Simulation summary

In experiments on unstrained VBO3 (R-3c), the net moment is 0.362 μB/atom (from static magnetisation). According to GGA-PBEsol, calcite-type vanadium borate (+0.5% biaxial strain in the (0001) plane) has a net magnetic moment μ of 0.4 μB/atom.

According to LDA, a sheet of MgCdCl4 has an ionization energy of 8.2 eV.